First-principles data

rVV10 predicts that GeSiO4 in No. 4 (biaxial ε∥ = -3.6%, (100) plane) has a calculated minimum direct band gap of 3.661 eV.
r2SCAN predicts that Ta4AlC3 in No. 194 (biaxial ε∥ = +1.2%, (0001) plane) has a density of electronic states g(E) within roughly 0.4 eV on either side of the Fermi level of 0.294 states/eV per atom, a strain energy Es of 5.683 meV atom⁻¹ and an average in-plane normal stress (+ tensile, − compressive) of 6.029 GPa.
PBEsol predicts that MnPtSn in No. 131 has a net magnetization of 1.4 μB/atom. Experimentally, MnPtSn (C1b, F-43m) has a saturation moment per atom of 1.14 μB.
mBJ gives CdInAlO4 in R3m (+4.5% shear strain between [11-20] and [0001]) a calculated minimum direct band gap of 2.582 eV.
PBE predicts that Si5NbC3N3 in No. 156 has a V/N of 10 Å3/atom.
EAM (force field) gives Al2Cu in No. 164 a lowest q = 0 optical phonon frequency ν_opt (minus sign if imaginary) of 138.8 cm⁻¹.
PW91 gives Mg3Zn5Te8 in Pm (remark: doubtful: it includes the strain energy of another functional's geometry) a heat of formation of -0.6 eV atom⁻¹.
LDA predicts that demicheleite-(Cl) (BiSCl) in No. 62 ((001) biaxial strain, ε∥ = +3%, ε⊥ = 0) has a strain energy Es of 13.17 meV atom⁻¹ and an average in-plane normal stress (+ tensile, − compressive) of 2.696 GPa.
PBEsol gives TiSn in No. 186 a density of electronic states g(E) within roughly 0.2 eV on either side of the Fermi level of 1.027 states/eV per atom, a spin polarization around the Fermi energy of 0.09 % and a maximum atom-resolved spin moment of 0.879 μ_B.
PET-OMAD-S (machine-learned potential) predicts that matlockite (PbFCl) in No. 129 has a V/N of 20 Å3/atom. Experimentally, PbFCl (P4/nmm) has a volume of 20.32 Å³/atom (diffraction).
PBE gives MoFeCuMg in No. 99 (constrained to the MoFeCuIn lattice) a net magnetization of 0.4 μB/atom.
r2SCAN gives Pb3Zr2TiO9 in No. 6 a distance from zirconium to the closest atom in its first coordination shell of 1.994 angstrom and a first-shell Zr bond distance (max.) of 2.262 angstrom.
PET-OMAD-S+D3(BJ) (machine-learned potential) gives an ultrathin sheet of BiSbSe3 (+0.75% in-plane biaxial strain) a lowest q = 0 optical phonon frequency ν_opt (minus sign if imaginary) of 46.17 cm⁻¹.
SCAN gives Ga2PN in No. 46 (Ima2 ordering) (remark: doubtful: it includes the strain energy of another functional's geometry) a heat of formation of -0.3 eV atom⁻¹.
r2SCAN gives Ba3SrZr2O8 in No. 38 (+3% axial strain along [001] at fixed cross-section) (remark: doubtful) a CBM effective mass of 0.56 m_e.
PBEsol predicts that ZrTi2N3 in No. 164 (P3m1-ordered, unlike-pair fraction 17%) has a V/N of 10 Å3/atom.